How well do first-principles methods describe Bi2Te2O5(TeO3)2 (P21/c)?

Volume
- calculated, r2SCAN+rVV10: 15.13 Å³/atom
- calculated, r2SCANh: 15.55 Å³/atom
- calculated, r²SCAN: 15.64 Å³/atom
- calculated, HSE06: 15.96 Å³/atom
- experiment: 15.40 Å³/atom (diffraction)